Simulation summary

We ran LDA on ZrHfLaLiO6 in No. 82 and found that its calculated smallest direct gap is 3.754 eV.
We ran LDA on V2Ni in Fm-3m and found that its volume is 13.6 Å³ per atom.
We ran GGA-PBEsol on VNaPO5 in No. 15 (AFM stacking of FM (001) layers) and found that its volume is 10.9 Å³ per atom. As measured, VNaPO5 (P21/c) has a volume of 11.10 Å³/atom (293 K, diffraction).
When Al2In3P5 in No. 119 is calculated with GGA-PBE, the calculated smallest direct gap is 1.305 eV. Experimentally, Al2In3P5 (alloy, P63mc) has a band gap of 2.23 eV (nanostructure, 300 K, photoluminescence).
We ran GGA-PBE on MnIn4 in Im-3m and found that its magnetic moment is 0.00 μB per atom.
When Sn3GeSi2N8 in Pm (-2% biaxial strain in the (001) plane) is calculated with GGA-PBE, the lattice constant a is 8.167 Å, the lattice constant b is 3.143 Å, the lattice constant c is 8.419 Å, the density is 5.184 g/cm³, the mean distance to the nearest neighbour is 1.846 Å and the shortest distance from Si to its first shell of neighbours is 1.736 Å.
We ran r²SCAN on SnGe3 in No. 186 (biaxially strained by +1% in the (0001) plane) and found that its energy relative to the unstrained cell is 2.027 meV/atom and its mean in-plane stress, positive in tension is 1.291 GPa.
We ran LDA on Ru2CoPd in P4/mmm (on the lattice of Fe2CoPd) and found that its density of states within about 0.2 eV of the Fermi level is 1.512 states/eV per atom, its mean Fermi velocity is 2.961 10⁵ m/s, its spin polarisation near the Fermi level is -18.67 % and its largest spin moment on one atom is 0.951 μB.
We ran GGA-PBEsol on ZrMgN2 in No. 46 (remark: doubtful) and found that its hole mass (harmonic mean over directions) is 1.125 m_e.
We ran GGA-PBEsol on cubic TiPbO3 in No. 221 (input space group Pmmm, No. 47) and found that its formation energy is -2.38 eV per atom. When TiPbO3 (P4mm) is measured, the formation enthalpy is -1194 kJ/mol, or -2.476 eV/atom (298 K, Kubaschewski's thermochemical tables).
We ran LDA on Cd2Li2NP in No. 160 and found that its density of states within about 0.2 eV of the Fermi level is 0.061 states/eV per atom.
When AlIn2Sc2N5 in No. 160 (biaxially strained by -1.2% in the (0001) plane) is calculated with PET-OMat-S (machine-learned potential), the volume is 11.3 Å³ per atom.
When W3NbTa2 in No. 65 (biaxially strained by -2% in the (001) plane) is calculated with PET-OMAD-S (machine-learned potential), the energy relative to the unstrained cell is 12.46 meV/atom and the mean in-plane stress, positive in tension is -6.330 GPa.
We ran GGA-PBE on SiGe9 in No. 160 (remark: doubtful: it includes the strain energy of another functional's geometry) and found that its formation energy is 0.03 eV per atom.
We ran HSE03 on TiMg2SiO6 in No. 8 and found that its calculated smallest direct gap is 5.185 eV.
When AlTi4ScN2 in No. 187 is calculated with GGA-PBEsol, the density of states at the Fermi level is 0.743 states/eV per atom.